DFT results

At the DFT-PBEsol level, MnAgTe$_{2}$ (space group R3m, No. 160) (remark: not the ground state) shows a heat of formation of -0.03 eV per atom.

At the rMS-RPBEl level, Zn$_{2}$BeMgO$_{4}$ (space group I$\bar{4}$2m, No. 121) shows a CBM effective mass of 0.30 mₑ.

At the DFT (r2SCAN) level, La$_{3}$SeO$_{3}$ (space group R$\bar{3}$, No. 148) shows a V/N of 21.9 A^3/atom.

According to DFT (r2SCAN), Sc2GeTe (space group P63/mmc) has a V/N of 23.5 A^3/atom.

According to hybrid DFT (HSE06), HfSi$_{5}$N$_{8}$ (space group I$\bar{4}$, No. 82) (+3% biaxial strain in the (001) plane) has a theoretical smallest direct gap of 4.557 eV, an E$_{strain}$ of 18.29 meV atom⁻¹ and a half-trace of the in-plane stress tensor (compression negative) of 9.691 GPa.

Experimentally, C20H20S2 (P-1) at ambient pressure has a volume of 10.03 Å³/atom (300 K, diffraction). At the HSE06+D3(BJ) level, C20H20S2 (space group P-1) (at 2 GPa) shows a V/N of 8.3 A^3/atom.

According to r²SCAN+rVV10, Pb7SiC4 (space group P3m1) (at 4 GPa) has an a-axis length of 3.529 Å, a cell parameter along the c axis of 24.68 Å, a density ρ of 9.522 g/cm³, an avg. NN distance r$_{NN}$ of 2.158 Å, a minimum first-shell coordination distance d$_{min}$ of C of 1.316 Å and a largest C–ligand distance in the first coordination shell of 2.262 Å.

At the rVV10 level, CmPd3 (space group Pm-3m) (+1.5% uniaxial strain along [110]) shows a density of states within about 0.4 eV of the Fermi energy of 0.537 states/eV per atom and a maximum site-projected spin moment of 6.630 Bohr magnetons.

At the WC level, AlFe$_{7}$ (space group I4/mmm, No. 139) (+3.6% biaxial strain in the (001) plane) shows a density of states within about 0.2 eV of the Fermi energy of 0.799 states/eV per atom, a spin polarization ratio near the Fermi energy of -12.47 % and a maximum site-projected spin moment of 2.377 Bohr magnetons.

According to DFT-PBEsol, AgIn2F7 (space group R-3m) (-2.25% uniaxial strain along [0001]) has a V/N of 13.1 A^3/atom.

According to DFT-PBEsol, MgS (space group P63mc) has a CBM effective mass of 0.25 mₑ.

At the PBEsol+DMFT level, Co5Ni2 (space group C2/m) shows a max. long-lived d moment (PM state) of 0.838 Bohr magnetons, a largest instantaneous d-electron local moment of 1.626 Bohr magnetons and a QP mass enhancement of 2.274.

According to PET-OMat-S (machine-learned potential), Ni$_{4}$CoFe$_{2}$ (space group Imm2, No. 44) has a lowest Γ-point phonon frequency excluding acoustic modes (imaginary reported as negative) of 78.38 1/cm.

At the DFT (LDA) level, PdSrF$_{6}$ (space group R$\bar{3}$, No. 148) shows a V/N of 13.7 A^3/atom.

In experiments on Ta2Mg4O9 (P-3c1) at ambient pressure, the volume is 10.82 Å³/atom (diffraction). At the hybrid DFT (HSE06) level, corundum-type Ta$_{2}$Mg$_{4}$O$_{9}$ (space group P$\bar{3}$c1, No. 165) (at 12 GPa) shows a V/N of 10.1 A^3/atom.

According to DFT-PBEsol, Sc8Pt4Cu2ZnCd (space group P2/m) (-1.6% biaxial strain in the (001) plane) has a density of states within about 0.4 eV of the Fermi energy of 0.658 states/eV per atom, an E$_{strain}$ of 5.295 meV atom⁻¹ and a half-trace of the in-plane stress tensor (compression negative) of -3.121 GPa.

At the DFT (r2SCAN) level, In$_{5}$As$_{2}$P$_{2}$Sb (space group P1, No. 1) (P1 order with 67% unlike pairs) shows a V/N of 28.5 A^3/atom.

According to PET-MAD-S 1.6 (machine-learned potential), AgAlIBr3 (space group P1) (remark: without LO-TO splitting) has a maximum zone-center phonon frequency (no LO-TO splitting) of 384 1/cm.

In the lab, Ag2Mo2O7 (P-1) shows a smallest direct gap of 2.71 eV (diffuse reflectance). At the GW (G₀W₀@r²SCAN) level, Ag2Mo2O7 (space group P-1) shows a theoretical smallest direct gap of 3.698 eV.

At the DFT (LDA) level, W2RuCo (space group P4/mmm) shows a heat of formation of 0.01 eV per atom.

According to DFT-PBEsol, Pd$_{8}$Co$_{3}$ (space group C2/m, No. 12) has a density ρ of 11.38 g/cm³, an avg. NN distance r$_{NN}$ of 2.600 Å, an a-axis length of 8.454 Å, a unit cell dimension b of 3.802 Å, a cell parameter along the c axis of 9.691 Å and a β (conventional cell) of 105.5 deg.

At the DFT (r2SCAN) level, CuZn$_{3}$Se$_{4}$ (space group P$\bar{4}$3m, No. 215) shows a longitudinal wave velocity of the polycrystalline aggregate of 4.199 km/s, a speed of sound (shear waves, polycrystal) of 1.992 km/s and a Debye temperature (elastic) of 238.1 K.

At the DFT (r2SCAN) level, ZnBeGe$_{2}$N$_{4}$ (space group I$\bar{4}$2m, No. 121) shows a V/N of 10.2 A^3/atom.

According to DFT (r2SCAN), La2FeSn (space group Pnma) has a density of states within about 0.4 eV of the Fermi energy of 0.967 states/eV per atom.